Computed values

PBE gives Rb<sub>2</sub>FBr (space group P4/mbm) (P = 8 GPa) (remark: without LO-TO splitting) a top optical phonon of 263 cm-1.

Experimentally, ScN (Fm-3m) has a highest zone-centre phonon of 340.7 cm⁻¹ (film, spectroscopic ellipsometry). PBE gives zinc-blende scandium nitride (space group F-43m) (remark: without LO-TO splitting) a top optical phonon of 483 cm-1.

SevenNet-0 (machine-learned potential) predicts that rosiaite-type nickel antimonate (space group P-31m) (remark: without LO-TO splitting) has a top optical phonon of 617 cm-1.

In experiments on unstrained GaP (zinc blende, F-43m), the highest zone-centre phonon is 367 cm⁻¹ (Raman spectroscopy). PW91 gives zinc-blende GaP (space group F-43m) (+2% biaxial strain in the (110) plane, other dimensions held) (remark: without LO-TO splitting) a top optical phonon of 340 cm-1.

r2SCAN gives Sc<sub>2</sub>InAlO<sub>6</sub> (space group R3) (P = 4 GPa) (remark: without LO-TO splitting) a top optical phonon of 679 cm-1.

PBEsol predicts that Cd2ZnS2Se (space group Imm2) (-3.6% uniaxial strain along [010]) (remark: without LO-TO splitting) has a top optical phonon of 315 cm-1.

In experiments on C (Fd-3m), the highest zone-centre phonon is 1332 cm⁻¹ (diamond, single crystal, T2g, Raman). PBE gives cubic diamond (carbon) (remark: without LO-TO splitting) a top optical phonon of 1291 cm-1.

SevenNet-0 (machine-learned potential) gives PbCaZrNbO6 (space group F-43m) (remark: without LO-TO splitting) a top optical phonon of 758 cm-1.

Stillinger-Weber (force field) predicts that Cd2Zn4S3Te3 (space group Cm) (remark: without LO-TO splitting) has a top optical phonon of 426 cm-1.

SevenNet-0 (machine-learned potential) gives B2 NiAl (space group Pm-3m) (remark: without LO-TO splitting) a top optical phonon of 219 cm-1.

r2SCAN gives Cu<sub>2</sub>InGaO<sub>4</sub> (space group P-3m1) (remark: without LO-TO splitting) a top optical phonon of 739 cm-1.

PBEsol gives GeSi<sub>3</sub>O<sub>8</sub> (space group Cmmm) (remark: without LO-TO splitting) a top optical phonon of 900 cm-1.